Calculated properties

[PBE] Fe₃Al [Fm3̄m, No. 225]: incompressibility = 174 GPa [experiment: bulk modulus = 147 GPa (sound velocities)]
[PET-MAD, Reuss's bound at 300 K, on a structure that the potential relaxed and DFT didn't] NaI [Fm-3m]: incompressibility = 16 GPa [experiment: bulk modulus = 15.1 GPa (NaCl structure, 298 K, adiabatic)]
[BLYP] PbF2 [Fm-3m]: incompressibility = 62 GPa [experiment: bulk modulus = 63 GPa (cubic, 296 K, adiabatic)]
[AM05] KPb₂Cl₅ [P2₁/c, No. 14] (remark: it relaxed far from the starting structure): incompressibility = 17 GPa
[PBE+D3, Reuss's bound, as under hydrostatic pressure] alpha-PbAlO(BO₃): incompressibility = 72 GPa
[PET-OMAD, Reuss's bound at 300 K, on a structure that the potential relaxed and DFT didn't] alunite (KAl₃(SO₄)₂(OH)₆): incompressibility = 42 GPa
[HSEsol] monoclinic ZrO2 [P21/c]: incompressibility = 199 GPa [experiment: bulk modulus = 187 GPa (single crystal, average of single-crystal elastic constants from Brillouin scattering)]
[r²SCAN] wolframite-type ZnWO₄: incompressibility = 162 GPa [experiment: bulk modulus = 145 GPa (wolframite)]
[OFR2] gray As [R-3m]: incompressibility = 50 GPa [experiment: bulk modulus = 63.1 GPa (298 K)]
[r2SCANh] FeGe(OH)6 [P1]: incompressibility = 85 GPa [experiment: FeGe(OH)6 (tetragonal stottite, P42/n): bulk modulus = 78.4 GPa (single crystal, 300 K, high-pressure single-crystal X-ray diffraction)]
[HSEsol] Fe₄O₅ [Cmcm, No. 63]: incompressibility = 211 GPa [experiment: bulk modulus = 190 GPa (single-crystal and powder X-ray diffraction in neon)]
[r2SCANh] rock-salt RbF [Fm3̄m, No. 225]: incompressibility = 31 GPa [experiment: bulk modulus = 26.2 GPa (rocksalt, 293 K)]